hybrid DFT (HSE06) run on tetragonal lead tin sulfide Pb₄SnS₅ (#139), at p = 4 GPa finished: calculated E_gap = 0.2 eV [lab value: Pb0.8Sn0.2S (alloy, Pnma) at ambient pressure: band gap = 1.22 eV (295 K, diffuse reflectance)]
PBE0 run on rutile magnesium difluoride finished: calculated E_gap = 10.0 eV [lab value: band gap = 12.0 eV]
DFT-LDA run on SnGeSi10 (Cm) finished: calculated E_gap = 0.2 eV
PBE+D3(BJ) run on wurtzite zinc(II) selenide (#186) finished: calculated E_gap = 1.4 eV [lab value: band gap = 2.8 eV (wurtzite, 0 K, direct)]
PBE0@PBE run on orthorhombic SnGe₃O₈ (#65), -3% uniaxial strain parallel to [001] finished: calculated E_gap = 3.6 eV
HSE06@PBE run on BaAlBO3F2 (P-62c), -0.75% uniaxial strain along [0001] finished: calculated E_gap = 8.3 eV [lab value: unstrained BaAlBO3F2 (P-62c): optical gap = 7.52 eV (UV absorption edge)]
DFT (PBE) run on ferroelectric LN (#161) finished: calculated E_gap = 3.5 eV [lab value: band gap = 4.0 eV (trigonal)]
DFT (PBE) run on NbBiO5 (Cc) finished: calculated E_gap = 0.7 eV
HSEsol run on monoclinic HfSnS₂Se₂ (#5) finished: calculated E_gap = 1.8 eV
GW (G0W0@PBEsol) run on HfTi3O8 (C222) finished: calculated E_gap = 3.8 eV
DFT (PBE) run on tetragonal scandium titanium tantalum oxide ScTiTaO₆ (#102) finished: calculated E_gap = 2.3 eV
WC run on tetragonal neodymium palladium silicide NdPd₂Si₂ (#139), biaxial ε∥ = +0.8%, (001) plane finished: calculated E_gap = 0.0 eV